Formula, Space group, System, Theory, Remark, Ionization potential [eV], experimental value
rutile GeO2 (001), -, 4.3 Å thin film, DFT-PBEsol, -, 6.9, -
Ca1 I8 Pb3, P-3m1, "atomically thin sheet, thickness of 2 layers", HSE06@PBE, -, 6.8, -
TlBiCl4, Cmmm, "(010) surface, 10.1 Å film", DFT (LDA), -, 6.7, -
S3 Sb2, Pnma, "atomically thin sheet, 1-layer slab", DFT (LDA), -, 5.6, -
GaAlN2, P3m1, "(11-20) surface, 7.9 Å film", DFT-PBEsol, -, 5.8, -
O2 Si1, -, "film with its surfaces parallel to the (10-10) planes, ca. 7 Å thick, outermost oxygen exchanged for selenium", HSE06@PBE, -, 6.8, -
Cd2 S3 Zn1 (11-20), P3m1, 8.1 Å thin film, PBE+D3(BJ), -, 6.0, -
As3 Ga5 P2 (11-20), R3m, 5.9 Å thin film, DFT-PBEsol, -, 5.2, -
zinc blende SnGe (110), -, 6.5 Å thick hydrogen-passivated film, vdW-DF-cx, -, 4.7, -
C1 Hf1 K4 S6 (010), Imm2, 5.7 Å thin film, DFT (LDA), -, 4.0, -
cubic InN (110), -, 14.1 Å thin film, DFT-PBEsol, -, 5.2, -
Cd1 Hg1 S2 (11-20), P3m1, 6.2 Å thin film, DFT-HSE06, -, 6.5, -
β-GaS, -, "atomically thin sheet, 1-layer slab", DFT-r2SCAN, -, 6.6, GaS (P63/mmc): ionisation energy 6.5 eV (ultraviolet photoemission in ultrahigh vacuum)
CdCl2, R-3m, "sheet, 3 layers", PBE+D3(BJ), -, 8.0, -
Al5 Ga1 N6 (10-10), P31m, 14.1 Å thin film, DFT-PBE, -, 5.8, -
Sb2 Te3, R-3m, "atomically thin sheet, thickness of 3 layers", revPBE+D3, -, 4.6, -
Pt1 S2, P-3m1, "atomically thin sheet, 1-layer slab", DFT-HSE06, -, 7.1, -
Al1 N3 Sc2 (001), Immm, 13.7 Å thin film, DFT-PBE, -, 3.4, -
As2 Te3, -, "neutral Te vacancy (site 2 of 2) in a sheet, periodic cell with 30 atoms", DFT-PBEsol, doubtful: it relaxed to a cell whose proportions differ from the given one's by over 8%, 4.5, -
B2 Fe1 Ni1 (010), P21/m, 7.5 Å thin film, DFT-PBE, doubtful, 5.1, -
Ge1 O4 Zr1, -, "film with its surfaces parallel to the (001) planes, ca. 10 Å thick, outermost oxygen exchanged for selenium", AM05, -, 4.7, -
Cd1 Mg1 Se2 (110), I-42d, 12.7 Å thin film, DFT-PBE, -, 6.0, -
S5 Se1 Sn2 Zr1, -, atomically thin sheet, DFT-PBEsol, doubtful, 6.3, -
Si2AsP, -, sheet, DFT (LDA), doubtful, 6.0, -